Computed values

We ran DFT-r2SCAN on Cu3Au3Ta2Te8 (space group R3m) (temperature: 300) and found that its lattice thermal conductivity in its best direction at 300 K by the Boltzmann equation in r2SCAN is 1.78 W/(m K), its mean lattice thermal conductivity with one isotope of each element at 300 K by the Boltzmann equation in r2SCAN is 1.78 W/(m K), its share of the heat-carrying phonons' scattering that is by four-phonon collisions at 300 K by the Boltzmann equation in r2SCAN is 10.9 %, its free path beyond which half of the heat is carried at 300 K by the Boltzmann equation in r2SCAN is 96.0 nm, its lattice thermal conductivity along a at 300 K by the Boltzmann equation in r2SCAN is 1.77 W/(m K) and its lattice thermal conductivity along b at 300 K by the Boltzmann equation in r2SCAN is 1.77 W/(m K).
We ran DFT-r2SCAN on HgCd3GeTe6 (space group P-42_1m) and found that its lattice thermal conductivity in its best direction at 300 K by the Boltzmann equation in r2SCAN is 1.22 W/(m K).
When MgAl2SiAs4 (space group I-42m) (temperature: 300) is calculated with DFT-r2SCAN, the lattice thermal conductivity in its best direction at 300 K by the Boltzmann equation in r2SCAN is 37.19 W/(m K), the mean lattice thermal conductivity with one isotope of each element at 300 K by the Boltzmann equation in r2SCAN is 37.08 W/(m K), the share of the heat-carrying phonons' scattering that is by four-phonon collisions at 300 K by the Boltzmann equation in r2SCAN is 11.1 %, the free path beyond which half of the heat is carried at 300 K by the Boltzmann equation in r2SCAN is 354.6 nm, the lattice thermal conductivity along a at 300 K by the Boltzmann equation in r2SCAN is 36.62 W/(m K) and the lattice thermal conductivity along b at 300 K by the Boltzmann equation in r2SCAN is 36.62 W/(m K).
When RbWSbO6 (space group Ima2) (temperature: 300) is calculated with DFT-r2SCAN, the lattice thermal conductivity in its best direction at 300 K by the Boltzmann equation in r2SCAN is 2.38 W/(m K), the mean lattice thermal conductivity with one isotope of each element at 300 K by the Boltzmann equation in r2SCAN is 1.98 W/(m K), the share of the heat-carrying phonons' scattering that is by four-phonon collisions at 300 K by the Boltzmann equation in r2SCAN is 17.0 %, the free path beyond which half of the heat is carried at 300 K by the Boltzmann equation in r2SCAN is 3.3 nm, the lattice thermal conductivity along a at 300 K by the Boltzmann equation in r2SCAN is 2.38 W/(m K) and the lattice thermal conductivity along b at 300 K by the Boltzmann equation in r2SCAN is 1.85 W/(m K).
When ordered Ga0.5Al0.5Sb (space group P-4m2) (temperature: 300) is calculated with r²SCAN+rVV10, the lattice thermal conductivity in its best direction at 300 K by the Boltzmann equation in r2SCAN is 43.78 W/(m K), the mean lattice thermal conductivity with one isotope of each element at 300 K by the Boltzmann equation in r2SCAN is 43.28 W/(m K), the share of the heat-carrying phonons' scattering that is by four-phonon collisions at 300 K by the Boltzmann equation in r2SCAN is 20.8 %, the free path beyond which half of the heat is carried at 300 K by the Boltzmann equation in r2SCAN is 1096.8 nm, the lattice thermal conductivity along a at 300 K by the Boltzmann equation in r2SCAN is 43.78 W/(m K) and the lattice thermal conductivity along b at 300 K by the Boltzmann equation in r2SCAN is 43.78 W/(m K).
Experimentally, Y2Si2O7 (C2/m) has a thermal conductivity of 6.3 W/(m K) (polycrystal, 295 K, steady-state thermoreflectance). When gamma-Y2Si2O7 (space group P21/c) (temperature: 300) is calculated with DFT-r2SCAN, the lattice thermal conductivity in its best direction at 300 K by the Boltzmann equation in r2SCAN is 6.21 W/(m K), the mean lattice thermal conductivity with one isotope of each element at 300 K by the Boltzmann equation in r2SCAN is 5.73 W/(m K), the share of the heat-carrying phonons' scattering that is by four-phonon collisions at 300 K by the Boltzmann equation in r2SCAN is 13.4 %, the free path beyond which half of the heat is carried at 300 K by the Boltzmann equation in r2SCAN is 35.0 nm, the lattice thermal conductivity along a at 300 K by the Boltzmann equation in r2SCAN is 5.59 W/(m K) and the lattice thermal conductivity along b at 300 K by the Boltzmann equation in r2SCAN is 5.60 W/(m K).
When Al6TeO12 (space group P-31c) (temperature: 300) is calculated with DFT-r2SCAN, the lattice thermal conductivity in its best direction at 300 K by the Boltzmann equation in r2SCAN is 19.39 W/(m K), the mean lattice thermal conductivity with one isotope of each element at 300 K by the Boltzmann equation in r2SCAN is 19.40 W/(m K), the share of the heat-carrying phonons' scattering that is by four-phonon collisions at 300 K by the Boltzmann equation in r2SCAN is 1.8 %, the free path beyond which half of the heat is carried at 300 K by the Boltzmann equation in r2SCAN is 74.9 nm, the lattice thermal conductivity along a at 300 K by the Boltzmann equation in r2SCAN is 19.07 W/(m K) and the lattice thermal conductivity along b at 300 K by the Boltzmann equation in r2SCAN is 19.07 W/(m K).
We ran DFT-r2SCAN on MgBe2O3 (space group Pbcn) and found that its lattice thermal conductivity in its best direction at 300 K by the Boltzmann equation in r2SCAN is 17.67 W/(m K).